First-principles data

crystal & symmetry & theory & volume [Å³ per atom] & observed \\
\hline
BaCO3 & R3m & PBEsol & 15 & BaCO3 (Pnma): volume = 15.22 Å³/atom (diffraction) \\